crystal	space group	theory	shear modulus [GPa]	Young's modulus [GPa]	Poisson ratio	density [g/cm³]	hydrostatic bulk modulus [GPa]	universal anisotropy index	lab value
ZnAl5	P4/mmm	r²SCAN	41.1	107	0.31	3.53	92.4	0.01	-
monoclinic CeP2S6Tl	#14	r²SCAN	11.7	30.6	0.31	4.04	25.5	1.4	-
rhombohedral Cr3GaMn2S8	#166	r²SCAN	37.5	98.5	0.31	3.77	87.6	0.42	-
MgIn4	I4/m	r²SCAN	5.6	16.1	0.44	6.48	44.0	1.3	-
triclinic C10H11CdNO8	#2	r²SCAN+rVV10	9.6	25.6	0.34	2.25	23.7	6.7	-
hexagonal LiO2Ta	#194	r²SCAN	119	290	0.22	9.63	165	1.5	-
Cu4AgAu	F-43m	r²SCAN	44.8	122	0.36	11.5	143	0.18	-
rhombohedral Cl8KRb4Tl3	#166	r²SCAN+rVV10	8.2	21.8	0.33	3.97	21.2	5.2	-
tetragonal Mn2Pd8S	#123	r²SCAN	49.5	135	0.36	9.98	159	0.45	-
trigonal CaH2O2	#164	r²SCAN+rVV10	25.2	63.3	0.26	2.34	39.7	1.3	shear modulus = 21.2 GPa (single crystal, Brillouin scattering), Young's modulus = 51.4 GPa (single crystal, Brillouin scattering), Poisson's ratio = 0.225 (portlandite, polycrystal average from single-crystal elastic constants, Brillouin spectroscopy), density = 2.24 g/cm³ (portlandite), bulk modulus = 37.8 GPa (powder, static compression)
orthorhombic Co2MoTa3	#42	r²SCAN	94.0	250	0.33	14	247	0.22	-
monoclinic Cr2S6Ta	#12	r²SCAN+rVV10	20.8	52.9	0.27	4.60	32.4	6.1	-
tetragonal NiPd3Sc4	#123	r²SCAN	42.1	113	0.34	6.69	120	0.04	-
tetragonal Fe4S5	#85	r²SCAN+rVV10	16.0	39.6	0.24	3.52	22.5	1.3	-
Zr2V3Al	R-3m	r²SCAN	48.5	126	0.30	5.74	103	0.46	-
LaPdF6	P-1	r²SCAN	25.6	65.4	0.28	5.50	37.5	8.1	-